DFT results

Calculations on La$_2$S$_2$Te (space group P$\bar{3}$m1) with DFT-HSE06 yield a computed energy gap of 2.6 eV.
With BEEF-vdW, we obtain for Ga$_2$AlPAs$_2$ (space group I$\bar{4}$m2) (biaxially strained by +0.8% in the (001) plane) a computed energy gap of 1.0 eV.
Calculations on LaScIn$_2$O$_6$ (space group R$\bar{3}$) with DFT-r2SCAN yield a computed energy gap of 3.4 eV.
With optB88-vdW, we obtain for ZrIrCu (space group Cmcm) (at 20 GPa) a computed energy gap of 0.0 eV.
Calculations on AgF$_2$H (space group P6$_3$/mmc) (shear strain of +1.5% between the [1$\bar{1}$00] and [0001] directions) with RS-DDH yield a computed energy gap of 6.2 eV.
Calculations on BeZn$_2$Se$_3$ (space group Imm2) with TASK yield a computed energy gap of 3.6 eV.
Calculations on YAlN$_2$ (space group P3m1) with AM05 yield a computed energy gap of 1.8 eV.
Calculations on zinc-blende boron phosphide (space group F$\bar{4}$3m) with DFT-HSE06 yield a computed energy gap of 2.0 eV. Experiment gives BP (F-43m) a band gap of 2.1 eV.